Calculated properties

tetragonal VCu2TlO4 [P-42_1c], species: O2
functional: r²SCAN
energy given off on taking up O2: 3.05 eV per molecule
mass that the first step takes up as O2: 3.1 %

BaSmPt [P4/nmm]
functional: r²SCAN
remark: 4f moments left out; the magnetic order is undecided
largest atomic moment: 0.03 μB
magnetisation: 0.02 T
size of the spin polarisation at Fermi level: 3 %

monoclinic Li2SeO4·H2O [P2_1]
functional: GGA-PBE
formation energy: -1.33 eV/atom
lab value: formation enthalpy -1419 kJ/mol for Li2H2SeO5 (298.15 K, National Bureau of Standards evaluation of thermochemical measurements)

orthorhombic Nb2InAcO7 [Amm2]
functional: r²SCAN
formation energy: -2.87 eV/atom

tetragonal WKSbO6 [P4/nmm]
functional: r²SCAN
density: 6.27 g/cm³
energy above competing phases: 108 meV/atom
cohesive energy: 5.12 eV/atom
lab value: WKSbO6 (pyrochlore-related, Fd-3m): density 5.4886 g/cm³ (powder, calculated from X-ray cell)

orthorhombic Mn2O3 (dimanganese trioxide) [Immm]
functional: r²SCAN
largest atomic moment: 3.45 μB
magnetisation: 1.76 T
size of the spin polarisation at Fermi level: 100 %
lead of parallel spins over the best other order: 3 meV per magnetic atom
lab value: Mn2O3 (Pbca): ordered moment 3.1 μB (for Mn, 2 K, neutron powder diffraction)

triclinic VTiMn2O6 [P1]
functional: r²SCAN+U
volume: 10.8 Å³/atom

Sr2GeTcO6 [P21/c]
functional: r²SCAN
largest atomic moment: 1.46 μB
magnetisation: 0.00 T
lead of parallel spins over the best other order: -285 meV per magnetic atom